First-principles data

Co2Ni2PtSi3 (Pm) by RPBE → mean atomic volume 12.7 Å³ per atom
SnSi7 (P-43m) by DFT-LDA → formation energy from the elements 0.07 eV/atom
ordered Ba₀.₅Sr₀.₅TiO₃ (Amm2), +1% uniaxial strain along [100] by PET-MAD-S 1.6 (machine-learned potential) → strain energy E_s 0.876 meV atom⁻¹, uniaxial stress (+ tensile, − compressive) 2.253 GPa
AlAs₃Ga₂ (Imm2) by GLLB-SC → calculated minimum direct band gap 1.727 eV
N₂SiZn (P3m1), +3.6% biaxial strain in the (0001) plane by DFT (PBEsol) → unit-cell edge length a 3.153 Å, cell length c 5.127 Å, density 4.569 g/cm^3, average nearest-neighbor distance ⟨d_NN⟩ 1.805 Å, min. N–1NN distance 1.666 Å, longest center-to-vertex distance in the N coordination polyhedron 2.096 Å
CdCl2-type NiCl2 (R-3m), -4.5% biaxial strain in the (0001) plane, other dimensions held by PBE+D3(BJ) → average nearest-neighbor distance ⟨d_NN⟩ 2.343 Å, min. Ni–1NN distance 2.343 Å, longest center-to-vertex distance in the Ni coordination polyhedron 2.343 Å
BrHg₄PTe₂ (Pmm2) by DFT (PBE) → mean atomic volume 35.0 Å³ per atom
AsGa (Pa3̄), on the lattice of InAs by DFT-LDA → average nearest-neighbor distance ⟨d_NN⟩ 2.475 Å, avg. NN distance at the Ga site (4 neighbors) 2.614 Å
Bi₂GaTl (P4/mmm), -0.8% uniaxial strain along [100] by DFT (PBEsol) → mean atomic volume 27.8 Å³ per atom
O₄SiZr (Cmmm) by CHGNet 0.3.0 (machine-learned potential) → mean atomic volume 10.5 Å³ per atom; vs measured: O4SiZr (I41/amd): volume = 10.93 Å³/atom (diffraction)
Bi₂Ca₄O (I4/mmm) by HSE06 hybrid DFT → calculated minimum direct band gap 1.812 eV
Co₃Fe₂Ni₃ (Fmmm) by EAM (force field) → mean atomic volume 11.2 Å³ per atom